In the lab, InP (P63mc) shows a band gap of 1.42 eV (nanostructure, 300 K, photoluminescence). When wurtzite InP in P63mc, #186 is calculated with vdW-DF3-opt2, the computed band-gap energy is 0.47 eV. When cubic NiIrY2 in Fm-3m, #225 is calculated with HSE06, the computed band-gap energy is 0.00 eV. We ran TASK on a two-dimensional (2D) nanosheet of orthorhombic SnHfS4 in Pmc21, #26 (1 layer) and found that its computed band-gap energy is 1.19 eV. When orthorhombic In2NiCa in Cmcm, #63 is calculated with vdW-DF3-opt2, the computed band-gap energy is 0.00 eV. We ran HSE06 on triclinic Cd3ZnGe4N8 in P1, #1 and found that its computed band-gap energy is 2.52 eV. We ran HSE12s+SOC on the (001) face of monoclinic RbSbO2 in C2/c, #15 (9.3 Å film) and found that its computed band-gap energy is 3.34 eV. When orthorhombic HgCdAg2Rb2Se4 in C222, #21 is calculated with HSE06, the computed band-gap energy is 1.23 eV. When monoclinic CrNbHfN3 in C2/m, #12 is calculated with MS1 (remark: not the ground state), the computed band-gap energy is 0.00 eV. We ran HSE06 on the (100) face of monoclinic CsSbF4 in C2, #5 (15.1 Å film) and found that its computed band-gap energy is 5.71 eV. We ran DD-r²SCANH on ZrGeO4 in I41/a and found that its computed band-gap energy is 6.75 eV. When the (100) face of tetragonal RuMoV in P4/nmm, #129 (7.5 Å film) is calculated with r2SCAN, the computed band-gap energy is 0.00 eV. We ran HSE06 on the (100) surface of CsH2I in Pmmn (10.8 Å film) and found that its computed band-gap energy is 4.94 eV. When TiNiO3 in R3c is calculated with HSE06 (remark: not the ground state), the computed band-gap energy is 3.69 eV. When orthorhombic Au2Ca2Ba in Cmc21, #36 is calculated with HSE06, the computed band-gap energy is 0.00 eV. When the (100) face of tetragonal In7Pd2Ca in I4/mmm, #139 (4.6 Å film) is calculated with HSE06, the computed band-gap energy is 0.00 eV. When the (100) face of tetragonal Fe4YSi2 in P42/mnm, #136 (3.5 Å film) is calculated with HSE06, the computed band-gap energy is 0.00 eV. As measured, Si0.5Ge0.5 (alloy, amorphous) has an optical gap of 1.45 eV (film, hydrogenated a-Si,Ge:H, about 50 at.% Ge, glow discharge, Tauc plot). We ran PBEsol on monoclinic ordered Si0.5Ge0.5 in P21, #4 and found that its computed band-gap energy is 0.45 eV. We ran HSE06 on the (010) surface of Sn2GeSi in P21/m (4.3 Å film, hydrogen-capped) and found that its computed band-gap energy is 2.47 eV. When the (11-20) face of hexagonal Hf2S in P63/mmc, #194 (6.7 Å film) is calculated with HSE06, the computed band-gap energy is 0.00 eV. We ran HSE06+D3 on Te4O6Cl3F in P1 and found that its computed band-gap energy is 4.05 eV. When trigonal Ga2Cu3NiHf2 in P3m1, #156 is calculated with r²SCAN+rVV10, the computed band-gap energy is 0.00 eV. We ran r2SCAN on the (010) face of monoclinic Rb5H3Cl2 in C2/m, #12 (8.7 Å film) (remark: doubtful: the cells may differ in a second way, such as a distortion that only some of them made, so their differences needn't come from the stated change) and found that its computed band-gap energy is 3.28 eV. When cubic HfSi in Fm-3m, #225 is calculated with r2SCAN, the computed band-gap energy is 0.00 eV. We ran HSE06 on the (110) surface of Pb4GeTe5 in I4 (14.2 Å film) and found that its computed band-gap energy is 1.59 eV. We ran r2SCAN on orthorhombic Al2In3P3Sb2 in Imm2, #44 and found that its computed band-gap energy is 0.89 eV. When orthorhombic Mo7TaNb in Fmm2, #42 is calculated with HSE06, the computed band-gap energy is 0.00 eV. When the (10-10) surface of IrGa2 in P-62m (12.3 Å film) is calculated with LDA, the computed band-gap energy is 0.00 eV. When the (110) face of tetragonal BiPdMg2 in P4/mmm, #123 (7.0 Å film) is calculated with HSE06, the computed band-gap energy is 0.00 eV. We ran HSE06+D3(BJ) on monoclinic PdNb2S6 in C2/m, #12 and found that its computed band-gap energy is 0.00 eV. When the (11-20) surface of HgZn4S2Te3 in R3m (8.3 Å film) is calculated with HSE06, the computed band-gap energy is 2.19 eV. When the (101) face of tetragonal GaNiZr4 in P4/mcc, #124 (6.1 Å film) is calculated with HSE06, the computed band-gap energy is 0.00 eV. We ran r2SCAN on KLiCdO2 in C2/m and found that its computed band-gap energy is 1.69 eV.